Simulation summary

Compound	Space group	Case	measured	Method	Remark	Result
tetragonal ordered CsBr₀.₅I₀.₅	P4/mmm	-	-	DFT (PBE)	-	shear modulus (Hill average) 5.64 GPa; Young's modulus (Hill average) 14.44 GPa; elastic constant C11 23.87 GPa; elastic constant C12 4.27 GPa; elastic constant C13 4.55 GPa
monoclinic Ge₃Hf₃N₈	C2	-	-	PET-OMat-S (machine-learned potential)	-	energy of formation -0.76 eV per atom
TiNi6Ge3Si3	P-6m2	-	-	DFT (PBE)	-	net moment 0.05 μB per atom
cubic barium dichloride	-	-	-	PBE+D3(BJ)	-	transverse speed of sound in a polycrystal 1.855 km/s; elastic Debye temperature 194.1 K
orthorhombic MoSnS₄	Cmmm	pressurized to 3 GPa	-	r2SCAN meta-GGA	-	volume 20.5 Å³ per atom
ZnNi2O4	Imma	-	-	r2SCAN meta-GGA	-	density of states within about 0.4 eV of the Fermi level 0.417 states/eV per atom; spin polarisation near the Fermi level -0.62 %; largest spin moment on one atom 1.259 μB
monoclinic Sn₂As₂O₇	P2₁/c	constrained to the Sn₂P₂O₇ lattice	-	DFT (PBEsol)	-	computed band gap 1.89 eV
trigonal ordered In₀.₇₅Ga₀.₂₅Te	P3m1	-	-	PBE+D3(BJ)	without LO-TO splitting	top optical phonon 237 cm⁻¹
SmMn9Sn4	I4/mcm	-	-	DFT (PBE)	-	volume 16.6 Å³ per atom
SrPtGe3	I4mm	-	-	DFT-LDA	-	volume 19.7 Å³ per atom
cubic trinickel silicide	Fm3̄m	-	Ni3Si (Pm-3m): formation enthalpy = -149 kJ/mol (298 K)	DFT (PBEsol)	-	energy of formation -0.45 eV per atom
rhombohedral AlBAsSb	R3m	-	-	DFT-LDA	doubtful	mean Fermi velocity 9.548 10⁵ m/s
hexagonal WAl₅	P6₃22	-	-	PET-OMAD-S (machine-learned potential)	-	volume 15.1 Å³ per atom
orthorhombic Sc₂In₂GaN₅	Imm2	-	-	SevenNet-0 (machine-learned potential)	-	energy of formation -0.68 eV per atom
triclinic SnSiGe₂O₈	P1̄	-	-	r2SCAN meta-GGA	-	volume 9.6 Å³ per atom
hexagonal LaCu₂	P6/mmm	-	volume = 20.76 Å³/atom (diffraction)	PET-OMat-S (machine-learned potential)	-	volume 20.7 Å³ per atom
CuPt-ordered In₀.₅Ga₀.₅Sb	-	pressurized to 6 GPa	-	BLYP	-	volume 31.2 Å³ per atom
tetragonal manganese(IV) oxide	P4₂nm	pressurized to 12 GPa	MnO2 (P42/mnm) at ambient pressure: volume = 9.24 Å³/atom (diffraction)	r2SCAN meta-GGA	-	volume 8.8 Å³ per atom
rhombohedral Zn₂Cd₂SeTe₃	R3m	-	-	PET-MAD-S 1.6 (machine-learned potential)	-	lowest optical phonon at the zone centre (negative if imaginary) 25.66 cm⁻¹
monoclinic HfPtSe₄	P2/m	(100) plane strained biaxially by -3%	-	PET-OMat-S+D3(BJ) (machine-learned potential)	-	volume 21.9 Å³ per atom
cubic NaCsGeF₆	F4̄3m	-	-	HSE06@PBE	-	computed smallest direct gap 8.158 eV
trigonal ordered Ta₀.₂₅Nb₀.₇₅N	P3m1	-	-	MACE-MPA-0 (machine-learned potential)	-	energy of formation -0.79 eV per atom
AuCuFe2P2	P-4m2	-	-	DFT (PBE)	-	energy of formation 0.16 eV per atom
SrSi2	P4132	-4.5% biaxial strain in the (111) plane	unstrained SrSi2 (P4132): volume = 23.26 Å³/atom (diffraction)	DFT (PBEsol)	-	volume 21.4 Å³ per atom
Sr2Ti2P2OF2	I4/mmm	-	-	LAK	doubtful: it includes the strain energy of another functional's geometry	energy of formation -2.65 eV per atom
InAlPAs	P3m1	-1.6% biaxial strain in the (0001) plane	-	DFT (PBE)	-	strain normal to the (0001) plane 0.784 %
rock-salt AgCl	Fm-3m	+1.5% uniaxial strain along [110]	unstrained AgCl (Fm-3m): electron mass = 0.43 m_e (polaron)	GFN1-xTB (tight binding)	-	mean electron mass 0.74 electron masses
CdZnSSe	P3m1	-	-	Stillinger-Weber (force field)	-	elastic constant C44 31.52 GPa; Poisson's ratio (Hill average) 0.268; longitudinal speed of sound in a polycrystal 4.744 km/s; transverse speed of sound in a polycrystal 2.672 km/s; elastic Debye temperature 307.6 K
Al2TaNbO8	C2/m	-	-	DFT (PBE)	-	volume 10.6 Å³ per atom
trigonal MgCdSSe	P3m1	+3.6% strain along the [112̄0] axis, no transverse cell relaxation	-	DFT (PBEsol)	-	hole mass (harmonic mean over directions) 0.489 m_e; energy relative to the unstrained cell 7.196 meV/atom; uniaxial stress, positive in tension 2.638 GPa
tetragonal BaSrHf₂O₆	P4/mmm	+4.5% shear, axes [110] and [001]	-	PBE0@PBE	-	computed band gap 5.91 eV
tetragonal RuCoNi₂Si₈	P4mm	(001) plane strained biaxially by +0.5%	-	DFT (PBE)	-	volume 13.7 Å³ per atom